HSE06 gives TiSnTe2 (R-3m) a size of the largest magnetic moment inside any titanium atomic sphere of 0.57 μ_B. HSE06 gives CuSO4 (P-1) a size of the largest magnetic moment inside any copper atomic sphere of 0.79 μ_B. Experimentally, CuSO4 (Pnma) has an ordered moment of 1 μB (for Cu, roughly, by neutron diffraction). HSE06 gives NiIrO4 (I4_1md) a size of the largest magnetic moment inside any nickel atomic sphere of 1.31 μ_B, a size of the largest magnetic moment inside any iridium atomic sphere of 0.17 μ_B and a size of the largest magnetic moment inside any oxygen atomic sphere of 0.14 μ_B. HSE06 predicts that Li2NiF4 (Imma) has a size of the largest magnetic moment inside any nickel atomic sphere of 1.75 μ_B.